Computed values

Calculations on hexagonal In2ZnSiO6 [P-6m2, #187] with MACE-MPA-0 (machine-learned potential) yield a cell volume per atom of 12 A^3/atom.
With DFT-PBEsol, we obtain for orthorhombic Si2CGe [Pmm2, #25] a unit cell dimension a of 3.411 Å, a cell length b of 3.553 Å, a c of 5.083 Å, a mass density of 3.795 g/cm³ and a mean nearest-neighbour distance of 2.077 Å.
With BLYP, we obtain for orthorhombic ZnAl [Pmma, #51] (remark: doubtful: it relaxed to a cell whose proportions differ from the given one's by over 8%; without LO-TO splitting) a highest phonon wavenumber at q = 0 (without LO–TO splitting) of 279 cm-1.
Calculations on benitoite (TiBaSi3O9) with DFT-PBE yield a cell volume per atom of 14 A^3/atom. Experiment gives it a volume of 13.31 Å³/atom (diffraction).
Calculations on rhombohedral AlCuAg [R3m, #160] with DFT-PBE (remark: doubtful) yield a near-Fermi-level density of states (DOS, window half-width ≈ 0.2 eV) of 0.281 states/eV per atom.
With PET-OMat-S (machine-learned potential), we obtain for TiCo2Hg [Fm-3m] a lowest zone-centre optic mode frequency (negative when imaginary) of 171.7 cm-1.
Calculations on SnSi5 [Amm2] with DFT-PBE yield a cell volume per atom of 23 A^3/atom.
With MACE-MPA-0 (machine-learned potential), we obtain for orthorhombic VAsBr [Cmmm, #65] (at 3 GPa) a cell volume per atom of 22 A^3/atom.